First-principles data

sphalerite-type cadmium telluride | r²SCAN | volume 35.0 Å³/atom; vs measured: volume = 34.01 Å³/atom (diffraction)